rhombohedral KO₃Br (space group R3m) by rSCAN => calculated minimum direct band gap 4.058 eV
zinc-blende ZnSe (space group F-43m) by PBEsol on HSE06 bands + spin-orbit coupling => electron mobility averaged over all directions at 300 K 802.6 cm²/Vs, average electron mobility in the strained plane at 300 K 802.6 cm²/Vs, 300 K electron mobility, perpendicular to the plane of strain 802.6 cm²/Vs, hole mobility μ_h at 300 K (averaged over directions) 76.97 cm²/Vs, hole mobility at 300 K averaged over directions in the strained plane 76.97 cm²/Vs, mobility of holes along the normal to the strained plane at T = 300 K 76.97 cm²/Vs [observed: electron mobility = 530 cm²/(V s) (300 K, undoped), hole mobility = 28 cm²/(V s) (zincblende, 300 K, intrinsic)]
orthorhombic NbC (niobium(IV) carbide) (space group Cmcm) by GGA-PBE => volume 12.4 Å³/atom [observed: NbC (Fm-3m): volume = 11.16 Å³/atom (diffraction)]
rhombohedral ordered Mg₀.₅Zn₀.₅O (space group R3m), +0.75% biaxial strain in the (0001) plane by PBE+D3 => calculated minimum direct band gap 1.643 eV [observed: Mg0.5Zn0.5O (alloy, P63mc): band gap = 4.5 eV (film)]